When Ga1 O4 Os1 (space group No. 14) is calculated with r2SCAN meta-GGA, the density of states within about 0.4 eV of the Fermi energy is 0.526 states/eV per atom.
When YNi2Ga (space group P63/mmc) (-4.5% biaxial strain in the (0001) plane) is calculated with r2SCAN meta-GGA, the average volume per atom is 15.5 Å³ per atom.
When Co4 Cr1 Ga3 (space group No. 123) (under 4 GPa pressure) is calculated with DFT-LDA, the total magnetic moment per atom is 0.40 μB/atom. In experiments on CoCr0.25Ga0.75 (alloy) at ambient pressure, the saturation moment per atom is 0.35 μB (0 K, quenched, bulk magnetic measurements).
We ran DFT-LDA on Mo1 N4 V2 Zr1 (space group No. 187) and found that its density of states within about 0.2 eV of the Fermi energy is 0.613 states/eV per atom.
We ran CHGNet 0.3.0 (machine-learned potential) on Fe1 Mn1 Mo1 Zn1 (space group No. 216) (-1.5% equibiaxial strain in (001)) and found that its average volume per atom is 12.9 Å³ per atom.
We ran DFT (PBEsol) on In5 Lu1 Rh1 (space group No. 123) (cell parameters taken from ScRhIn₅) and found that its density of states within about 0.2 eV of the Fermi energy is 0.310 states/eV per atom.
When Al6Si5 (space group R-3c) (on the lattice of Al6Ge5) is calculated with DFT (PBEsol), the hole effective mass (harmonic mean over directions) is 0.336 m₀, the modulus of rigidity (Hill average) is 42.42 GPa, the Young's modulus E in the Hill approximation is 104.5 GPa, the elastic constant C11 is 118.2 GPa and the elastic constant C12 is 35.38 GPa.
When pyrite-type PbO₂ is calculated with HSE12s, the calculated energy band gap is 0.00 eV. In the lab, PbO2 (β, P42/mnm) shows an optical gap of 1.7 eV.
We ran SCAN on L12 Pt₃Ag (space group No. 221) (uniaxially strained by +1% along [110]) and found that its calculated energy band gap is 0.00 eV.
When F6 Pt1 Tl2 (space group No. 164) (uniaxially strained by -3% along [11̄00]) is calculated with r²SCANh, the lowest photon energy hν with α ≥ 10 μm⁻¹ is 3.714 eV, the R at 589 nm is 10.33 %, the index of refraction n for 589 nm light is 1.947, the extinction coefficient at 589 nm is 0.000, the index of refraction n for 193 nm light is 2.556 and the extinction coefficient at 193 nm is 0.313.
We ran r²SCAN+rVV10 on Mg2Y3 (space group P4/mmm) (at 6 GPa) and found that its calculated energy band gap is 0.00 eV.
When As1 Mn1 Mo1 (space group No. 215) (+1.5% axial strain along [110] at fixed cross-section) is calculated with SG4, the calculated energy band gap is 0.00 eV.
We ran GFN1-xTB (tight binding) on Cu1 Pt7 (space group No. 225) (+3% equibiaxial strain in (001)) and found that its average volume per atom is 17.0 Å³ per atom. Measurements on unstrained Cu1 Pt7 (Fm-3m) find a volume of 14.77 Å³/atom (diffraction).
We ran optB88-vdW+SOC on Ga1 Ir3 Mg2 (space group No. 166) (cell parameters taken from Mg₂Co₃Ga) and found that its density of states within about 0.2 eV of the Fermi energy is 0.838 states/eV per atom.
When Fe7Pt2Ni5 (space group P4/mmm) is calculated with TASK, the density of states within about 0.4 eV of the Fermi energy is 0.652 states/eV per atom, the spin polarisation near the Fermi level is -57.37 % and the highest spin moment of any atom is 3.153 Bohr magnetons.
We ran HSE12 on Pb5 Se6 Zn1 (space group No. 12) and found that its calculated energy band gap is 1.27 eV.
When Au1 Co1 Ir2 Y2 (space group No. 12) is calculated with HISS, the average volume per atom is 18.0 Å³ per atom.
When Cl8 Sr1 Y2 (space group No. 123) is calculated with r2SCAN meta-GGA, the incompressibility is 39 GPa.
We ran HSE06+D3 on C1 O2 (space group No. 136) (under 1 GPa pressure) and found that its c-axis length is 4.694 angstrom, its density is 1.777 g/cm³, its ⟨dNN⟩ is 1.161 angstrom, its minimum first-shell coordination distance d_min of C is 1.161 angstrom and its longest center-to-vertex distance in the C coordination polyhedron is 1.161 angstrom. In experiments on C1 O2 (cubic, Pa-3) at ambient pressure, the density is 1.56 g/cm³ (194 K).
When Co4Pt5Cu (space group P4/mmm) (+1% biaxial strain in the (001) plane) is calculated with DFT (PBEsol), the density of states within about 0.2 eV of the Fermi energy is 1.059 states/eV per atom, the spin polarisation near the Fermi level is -60.17 %, the highest spin moment of any atom is 1.898 Bohr magnetons, the orbital magnetic moment of the most magnetic element is 0.082 Bohr magnetons, the elastic strain energy is 2.719 meV atom⁻¹ and the average in-plane normal stress (+ tensile, − compressive) is 3.196 GPa.
When Ba2ScBiPb2O9 (space group Cmmm) is calculated with DFT (PBEsol), the lowest photon energy hν with α ≥ 10 μm⁻¹ is 2.286 eV, the R at 589 nm is 26.15 %, the index of refraction n for 589 nm light is 3.053, the extinction coefficient at 589 nm is 0.331, the index of refraction n for 193 nm light is 1.970 and the extinction coefficient at 193 nm is 1.516.
When ordered Cd₀.₇₅Hg₀.₂₅S₀.₇₅Se₀.₂₅ (space group No. 38) is calculated with r2SCAN meta-GGA, the average electron effective mass is 0.09 m₀.
When Cr1 W1 Zr10 (space group No. 2) is calculated with r²SCAN+SOC, the density of states within about 0.4 eV of the Fermi energy is 1.276 states/eV per atom.
When Be1 Hg1 Se4 Zn2 (space group No. 160) is calculated with HSE06 hybrid DFT, the calculated energy band gap is 1.42 eV.